Simulation summary

Crystal, Symmetry, Functional, Remark, Magnetization M [Bohr magnetons per atom], observed
Th7Rh3, "P63mc, no. 186", r2SCAN+rVV10, -, 0.00, -
EuIrGe3, I4mm, r2SCAN0, -, 1.41, "saturation moment per atom = 1.4 μB (single crystal, in a saturating field, high-field magnetization)"
Co2TiGa, Fm-3m, revPBE, -, 0.25, saturation moment per atom = 0.188 μB (at 4.2 or 5 K)
CeIn3, "Pm-3m, no. 221", r2SCANh, in its own antiferromagnetic order, 0.00, -
Tl2CeP2S7, "P21/c, no. 14", RPBE, it relaxed far from the starting structure, 0.08, -
spinel cobalt(II) chromite, "Fd-3m, no. 227", optB86b-vdW, -, 0.00, "saturation moment per atom = 0.0257 μB (spinel, 0 K)"
CaMn2O4, Pbcm, rVV10, in its own antiferromagnetic order, 0.00, -
CeCo3B2, "P6/mmm, no. 191", revPBE+D3, -, 0.00, -